DFT results

Compound & Symmetry & System & Theory & Remark & Result & expt. \\
\hline
PrFe2Ge2 & I4/mmm & - & DFT (PBEsol) & - & volume per atom 16 Å3/atom & volume 17.34 Å³/atom (diffraction) \\
monoclinic AgKH$_{2}$O$_{2}$ & Pm & - & HSE06 hybrid DFT & - & computed E$_{gap}$ 2.6 eV & - \\
orthorhombic Pd$_{2}$CoTi$_{3}$Ge$_{3}$ & Amm2 & under uniaxial strain of +2% in the [001] direction & DFT (PBEsol) & - & computed E$_{gap}$ 0.0 eV & - \\
rhombohedral Nb$_{2}$Li$_{2}$O$_{3}$S$_{3}$ & R3 & - & DFT (PBE) & doubtful: it includes the strain energy of another functional's geometry & ΔH$_{f}$ -1.7 eV per atom & - \\
Hf3TiO8 & I-42m & - & DFT (PBE) & - & ΔH$_{f}$ -3.4 eV per atom & - \\
trigonal InCu$_{2}$ScO$_{4}$ & P$\bar{3}$m1 & - & DFT (PBEsol) & - & volume per atom 13 Å3/atom & - \\
orthorhombic PbBaPI & Pmm2 & - & DFT (PBE) & - & lattice parameter a 4.400 angstrom; b-axis length 5.235 angstrom; unit cell dimension c 8.448 angstrom; mass per unit volume 4.287 g/cm^3; average nearest-neighbor distance ⟨d$_{NN}$⟩ 2.992 angstrom & - \\
trigonal FeCrCN & P3m1 & biaxially strained by -0.8% in the (0001) plane & DFT (PBEsol) & - & magnetic moment per atom 0.6 μB per atom & - \\
orthorhombic LiNa$_{3}$BrCl$_{3}$ & Imm2 & - & DFT (PBE) & - & mass per unit volume 1.868 g/cm^3; average nearest-neighbor distance ⟨d$_{NN}$⟩ 2.553 angstrom; lattice parameter a 8.664 angstrom; b-axis length 8.750 angstrom; unit cell dimension c 12.29 angstrom & - \\
tetragonal AlScN$_{2}$ & P4/mmm & - & DFT (PBEsol) & - & volume per atom 10 Å3/atom & - \\
rhombohedral Ni$_{2}$CoRu & R$\bar{3}$m & fixed FeCoNi$_{2}$ cell & DFT (PBEsol) & - & average nearest-neighbor distance ⟨d$_{NN}$⟩ 2.424 angstrom; avg. NN distance at the Ru site (12 neighbors) 2.492 angstrom & - \\
α-tin monoxide & - & - & r2SCAN meta-GGA & doubtful: it includes the strain energy of another functional's geometry & ΔH$_{f}$ -1.3 eV per atom & formation enthalpy -68.4 kcal/mol (single crystal, 298 K) \\
orthorhombic GaInCu$_{2}$O$_{4}$ & Pnnm & biaxially strained by +1% in the (100) plane & PET-OMat-S+D3(BJ) (machine-learned potential) & - & volume per atom 13 Å3/atom & - \\
hexagonal AsNbS$_{4}$ & P$\bar{6}$m2 & fixed SbNbS$_{4}$ cell & optB88-vdW & - & computed E$_{gap}$ 0.0 eV & - \\
8H-silicon carbide & - & uniaxially strained by +1% along [1$\bar{1}$00], zero transverse strain & HSE06@PBE & - & computed smallest direct gap 3.857 eV & unstrained SiC (cubic, F-43m): smallest direct gap 6.0 eV (300 K) \\
trigonal Ni$_{2}$CoSi$_{6}$ & P$\bar{3}$m1 & biaxially strained by +1.5% in the (0001) plane & PET-MAD-S 1.6 (machine-learned potential) & - & volume per atom 13 Å3/atom & - \\
MgZnSn2O6 & Pm & - & DFT (PBEsol) & - & lattice parameter a 7.050 angstrom; b-axis length 3.417 angstrom; unit cell dimension c 9.813 angstrom; mass per unit volume 5.951 g/cm^3; average nearest-neighbor distance ⟨d$_{NN}$⟩ 2.035 angstrom; β (conventional cell) 92.73 degrees & - \\
rhombohedral Ga$_{3}$SbTe$_{6}$ & R3m & - & PBE+D3(BJ) & - & volume per atom 27 Å3/atom & - \\
tetragonal AlIrRuTi & P4mm & biaxially strained by +1.2% in the (110) plane & DFT (PBEsol) & - & lowest zone-center optical phonon frequency (negative if imaginary) 135.2 cm-1 & - \\
monoclinic MoZn$_{3}$N$_{4}$ & P2$_{1}$ & - & PET-OMAD-S (machine-learned potential) & - & transverse sound velocity v$_{t}$ of the polycrystalline aggregate 2.912 km s⁻¹; Debye temperature from elastic constants 420.6 K & - \\
Mg4SSeTe2 & No. 99 & - & DFT (PBE) & - & mass per unit volume 4.133 g/cm^3; average nearest-neighbor distance ⟨d$_{NN}$⟩ 2.663 angstrom & - \\
monoclinic W$_{2}$S$_{3}$Se & Cm & biaxially strained by -2% in the (100) plane & PET-OMAD-S+D3(BJ) (machine-learned potential) & - & volume per atom 17 Å3/atom & - \\
CsCl-type cesium bromide & - & - & PET-MAD-S 1.6 (machine-learned potential) & without LO-TO splitting & highest Γ-point phonon frequency 70 cm-1 & highest zone-centre phonon 76.39 cm⁻¹ (measured phonon dispersion) \\
TiO2 & Fm-3m & on the lattice of HfO2 & PET-MAD-S 1.6 (machine-learned potential) & without LO-TO splitting & highest Γ-point phonon frequency 466 cm-1 & unstrained TiO2 (rutile, P42/mnm): highest zone-centre phonon 826 cm⁻¹ (B2g, highest Raman-active mode) \\